How well do first-principles methods describe scheelite GdVO4?

Highest zone-center phonon (calculated without LO-TO splitting): measured: 830 cm⁻¹ (Raman) | calculated: SevenNet-0 (machine-learned potential) 775.8 cm⁻¹; HSEsol 889.4 cm⁻¹; r2SCAN meta-GGA 847 cm⁻¹; DFT (PBEsol) 830.1 cm⁻¹; HSE06 hybrid DFT 876.5 cm⁻¹